Calculated properties

According to PET-OMat-S (machine-learned potential), TaSnSe2 in #194 (remark: without LO-TO splitting) has a highest Γ-point phonon frequency of 273 cm⁻¹. According to TPSS, ZrTiNi4Si12 in C2/m has a near-Fermi-level density of states (DOS, window half-width ≈ 0.4 eV) of 0.424 states/eV per atom. At the DFT (r2SCAN) level, ordered HfTa0.5Nb0.5O4(100) surface in #35 (slab thickness = 10.2 Å) (remark: doubtful: a label or description may not fit the structure that was computed) shows a WF of 3.90 eV. According to PET-OMat-S+D3(BJ) (machine-learned potential), Cu-site Sc in stannite Cu2CdSnSe4 in #121 (substituted fraction x = 1/10) has a substitution energy of -1.83 eV. According to DFT (r2SCAN), Nb-site Sb in B1 NbC (substituted fraction x = 1/16) has a substitution energy of 6.12 eV. At the HSEsol level, the (100) surface of ZrTi3Ge2 in I4mm (3.7 Å film) (remark: doubtful: it includes the strain energy of another functional's geometry) shows a surface energy of 2.25 J/m2. At the SevenNet-0 (machine-learned potential) level, CaNiSb2 in #129 shows a formation energy per atom of -0.55 eV/atom. At the DFT-PBEsol level, eta-Mn3N2 (remark: not the ground state) shows a near-Fermi-level density of states (DOS, window half-width ≈ 0.4 eV) of 0.748 states/eV per atom, a spin polarisation in the vicinity of the Fermi level of -17.75 % and a maximum spin magnetic moment on a single atom of 2.446 Bohr magnetons. In experiments on it, the ordered moment is 3.4 μB (for Mn, 11 K, neutron powder diffraction). According to PET-MAD-S 1.6 (machine-learned potential), a neutral H interstitial in Ba4SbS2 in P21/m (28-atom cell, from the pure elements) has a formation energy E_f of -1.40 eV. According to BEEF-vdW, a neutral Si-on-Cu antisite defect (site 2 of 3) in Sr2NiCu3Si2 in #156 (32-atom supercell, elemental reference states) (remark: doubtful: it includes the strain energy of another functional's geometry) has a formation energy E_f of -0.26 eV. At the DFT-PBEsol level, neutral interstitial Y in CaYSc2Se4 in #10 (32-atom supercell, elemental reference states) (remark: doubtful: the cell, or its vacuum, may be too small for this result) shows a formation energy E_f of 3.91 eV. According to DFT (r2SCAN), HfTiNbSi6(110) surface in #44 (slab thickness = 6.9 Å) has a surface energy of 1.56 J/m2.